With HSE12s, we obtain for trigonal Zr$_2$N (space group P-3m1) a theoretical E$_{gap}$ of 0.0 eV. With HSE06, we obtain for V4WCr (space group P4/mmm) a mean atomic volume of 13 Å3/atom. With r2SCAN, we obtain for tetragonal Sc$_2$NiTl (space group P4/mmm) an electronic density of states near the Fermi level (within about 0.2 eV) of 0.544 states/eV per atom and an avg. Fermi velocity v$_F$ of 5.148 10⁵ m/s. With r2SCAN, we obtain for orthorhombic Al$_2$Se$_2$Te (space group Immm) an E$_{form}$ of -0.7 eV/atom. Calculations on hexagonal SrAg$_5$ (space group P6/mmm) ((11-20) biaxial strain, ε$_∥$ = +3%, ε$_⊥$ = 0) with r2SCAN yield an electronic density of states near the Fermi level (within about 0.2 eV) of 0.386 states/eV per atom, a strain energy E$_s$ of 17.39 meV per atom and an average in-plane stress (tensile positive) of 3.991 GPa. With PBEsol, we obtain for chalcopyrite AgGaTe$_2$ (+3% (110) biaxial strain) a lowest optical phonon frequency at Γ (imaginary shown as negative) of 34.25 cm-1. Calculations on tetragonal LaIrSi (space group P4/nmm) with PBEsol yield a mean atomic volume of 21 Å3/atom. Measurements on LaIrSi (P213) find a volume of 21.47 Å³/atom (diffraction). Calculations on triclinic InSn (space group P-1) with HISS+SOC yield a theoretical E$_{gap}$ of 0.0 eV. In the lab, InSn (phase not stated) shows a band gap of 0 eV (a metal, no gap). Calculations on monoclinic ZnCuAg$_4$ (space group C2/m) with PET-MAD-S 1.6 (machine-learned potential) yield an arithmetic mean of the Voigt and Reuss shear moduli of 28.12 GPa, a Young's modulus E in the Hill approximation of 76.81 GPa, a VRH Poisson's ratio of 0.366, an isotropic aggregate V$_P$ of 3.680 km s⁻¹, a transverse wave speed c$_T$ in a polycrystalline solid of 1.694 km s⁻¹ and an elastic Debye temperature θ$_D$ of 226.3 K. With N12, we obtain for orthorhombic MgPbTi$_2$O$_6$ (space group Pmm2) (remark: doubtful) a hole effective mass (harmonic mean over directions) of 1.747 m_0. Calculations on tetragonal Ti$_5$GaAl$_4$ (space group P4/mmm) with PET-MAD-S 1.6 (machine-learned potential) yield a c$_{44}$ of 106.8 GPa, a VRH Poisson's ratio of 0.245, an isotropic aggregate V$_P$ of 6.889 km s⁻¹, a transverse wave speed c$_T$ in a polycrystalline solid of 4.006 km s⁻¹ and an elastic Debye temperature θ$_D$ of 525.4 K. With PBEsol, we obtain for cubic WIrTiAl (space group F-43m) a mean atomic volume of 15 Å3/atom. With PBEsol, we obtain for Sr2CaInN (space group P4/mmm) an electronic density of states near the Fermi level (within about 0.2 eV) of 0.945 states/eV per atom, an arithmetic mean of the Voigt and Reuss shear moduli of 29.10 GPa, a Young's modulus E in the Hill approximation of 71.55 GPa, a c$_{11}$ of 74.81 GPa, a c$_{12}$ of 26.93 GPa and a c$_{13}$ of 27.19 GPa. Calculations on tetragonal Ba$_4$Ca$_2$HfO$_8$ (space group I4/mmm) with HSE06 yield a theoretical density of 5.466 g/cm3, an avg. NN distance r$_{NN}$ of 2.382 Å, a lattice parameter a of 7.403 Å, a c-axis length of 10.38 Å, an average distance from Ba to its 6 nearest neighbors of 2.639 Å and an average distance from Ca to its 6 nearest neighbors of 2.636 Å. With r2SCAN, we obtain for monoclinic AgCdBi (space group C2/m) (remark: without LO-TO splitting) a top zone-centre optical mode of 134 cm-1. With HSE06, we obtain for trigonal Mg$_2$MnHgTe$_4$ (space group P3m1) (same cell size and shape as Mg$_2$CdHgTe$_4$) an avg. NN distance r$_{NN}$ of 2.814 Å and a mean bond length between the Mn site and its 4 nearest neighbours of 2.798 Å.